First-principles data

| Compound | Space group | System | Functional | Remark | Result | experimental value |
|---|---|---|---|---|---|---|
| Pb2Zn2STe3 | Pm | - | LDA | - | E_f -0.4 eV per atom | - |
| Rb2BaThS4 | P2/m | - | r2SCAN | doubtful | m_h* (harmonic average over directions) 1.115 m0 | - |
| CaYAg2Ge2 | P-3m1 | - | HSEsol | - | elastic constant C33 76.50 GPa; elastic constant C44 38.29 GPa; Poisson's ratio (Voigt–Reuss–Hill average) 0.236; polycrystalline longitudinal elastic wave velocity v_l 4.427 km/s; shear sound speed (polycrystalline) 2.603 km/s; Debye temperature from elastic constants 310.1 K | - |
| TiGeSi | Cmmm | in the WGeSi lattice | r2SCAN | - | electronic DOS in a window of about ±0.2 eV centered on the Fermi energy 0.752 states/eV per atom; Drude ħω_p (rms average over x, y and z) 5.904 eV; directionally averaged resistivity–mean free path product 7.968 10⁻¹⁶ Ω m² | - |
| CdSc2O | R3m | - | MACE-MPA-0 (machine-learned potential) | - | atomic volume 17 Å³ per atom | - |
| Cs2NaIrCl6 | Fm-3m | uniaxial strain ε = -0.8% along [110] | r2SCAN+D3(BJ) | - | lowest optical phonon frequency at Γ (imaginary shown as negative) 55.01 cm⁻¹; direction-averaged optical dielectric constant 3.136; static refractive index n(0) averaged over directions 1.771 | - |
| Na2ThAs2 | P-3m1 | - | WC | - | calculated E_g 1.2 eV | - |
| CaIr2SiGe | I4mm | - | N12 | - | lowest optical phonon frequency at Γ (imaginary shown as negative) 123.9 cm⁻¹ | - |
| In6GaP3As4 | R3m | - | vdW-DF-cx | - | calculated E_g 0.0 eV | - |
| LaAsO3 | R3m | - | AM05 | - | calculated E_g 4.2 eV | - |
| beta-GaS | P63/mmc | +2.25% uniaxial strain along [0001] | PET-MAD-S 1.6+D3(BJ) (machine-learned potential) | - | mean phonon thermal conductivity κ_ph at a temperature of 300 K 26.04 W/m·K; κ_L perpendicular to c at 300 K 38.41 W/m·K; κ_L along the c axis at 300 K 1.305 W/m·K; average lattice thermal conductivity of the isotopically pure crystal at 300 K 28.09 W/m·K | unstrained GaS (P63/mmc): thermal conductivity 10 W/(m K) (single crystal, in the basal plane, 295 K, steady-state heat flow) |
| Sr2IrRuFe2Sn4 | C222 | in the Sr2IrRuFe2Ge4 lattice | PBEsol | - | magnetization M 0.3 Bohr magnetons per atom | - |